When Cd2O4Sn (Pbam) is measured, a = 5.546, b = 9.888, c = 3.193 Å (diffraction, on the paper's own axes). With DFT (PBEsol), we obtain for orthorhombic Cd2O4Sn [Pbam, orthorhombic] a lattice parameter a of 5.588 Å, a b-axis length of 9.953 Å and a unit cell dimension c of 3.207 Å.
Calculations on Sc-site Hf in hexagonal Ag2As2NaSc [P-62m, hexagonal] (1 of 6 replaced) with DFT (PBE) yield a lattice parameter a of 6.984 Å, a unit cell dimension c of 8.613 Å, an average distance from the dopant site to its 15 nearest neighbors of 3.217 Å and a ΔV/V (per-atom volumes) of 0.030 %.
With DFT (PBEsol), we obtain for Ag-site Zn in B1 AgBr (1 of 16 replaced) a lattice parameter a of 5.671 Å, an average distance from the dopant site to its 6 nearest neighbors of 2.739 Å and a ΔV/V (per-atom volumes) of -0.104 %.
With DFT (PBE), we obtain for B-site Se in tetragonal BCo2 [I4/mcm, tetragonal] (1 of 8 replaced) a lattice parameter a of 5.064 Å, a unit cell dimension c of 4.325 Å, an average distance from the dopant site to its 10 nearest neighbors of 2.322 Å and a ΔV/V (per-atom volumes) of 5.662 %.
Calculations on hexagonal As2Ga3P [P6_3mc, hexagonal] with DFT (PBEsol) yield a lattice parameter a of 3.936 Å, a unit cell dimension c of 19.48 Å, a crystallographic density Dx of 4.954 g/cc, a nearest-neighbor distance averaged over all atoms of 2.402 Å and a smallest interatomic separation of 2.367 Å.
Calculations on Mn-site Zn (site 1 of 2) in monoclinic Mn2O4Sr [C2/c, monoclinic] (1 of 8 replaced) with DFT (PBE) yield a lattice parameter a of 8.649 Å, a b-axis length of 9.874 Å, a unit cell dimension c of 6.050 Å, an average distance from the dopant site to its 4 nearest neighbors of 2.007 Å and a ΔV/V (per-atom volumes) of 0.347 %.
As measured, unstrained Cl2Mg (chloromagnesite, R-3m) has a = 3.632, c = 17.795 Å (298 K, X-ray diffraction). Calculations on α-Cl2Mg ((0001) biaxial strain, ε∥ = +2%) with PBE+D3(BJ) yield a lattice parameter a of 3.689 Å and a unit cell dimension c of 17.33 Å.
With DFT (PBE), we obtain for rhombohedral La2O6PbSn [R-3, rhombohedral] a lattice parameter a of 6.220 Å and a unit cell dimension c of 14.84 Å.
With r2SCAN meta-GGA, we obtain for O-site As in corundum-type Ga2O3 (8.33% As-doped) a lattice parameter a of 5.110 Å, a unit cell dimension c of 14.33 Å, an average distance from the dopant site to its 4 nearest neighbors of 2.460 Å and a ΔV/V (per-atom volumes) of 11.14 %.
Calculations on N-site B (next to 3 Hf and 3 Ti) in rhombohedral CHf2N4Ti3 [R-3m, rhombohedral] (25% B-doped) with r2SCAN meta-GGA yield a lattice parameter a of 3.131 Å, a unit cell dimension c of 38.62 Å, an average distance from the dopant site to its 6 nearest neighbors of 2.290 Å and a ΔV/V (per-atom volumes) of 3.774 %.
Calculations on orthorhombic CdO4SnZn [Pmc2_1, orthorhombic] with DFT (PBE) yield a lattice parameter a of 3.293 Å, a b-axis length of 5.291 Å and a unit cell dimension c of 10.82 Å.
Calculations on monoclinic C6NbTa5 [C2/m, monoclinic] with DFT (PBE) yield a lattice parameter a of 5.481 Å, a b-axis length of 9.500 Å, a unit cell dimension c of 5.481 Å, a crystallographic density Dx of 13.20 g/cc, a nearest-neighbor distance averaged over all atoms of 2.231 Å and a β (conventional cell) of 109.4 °.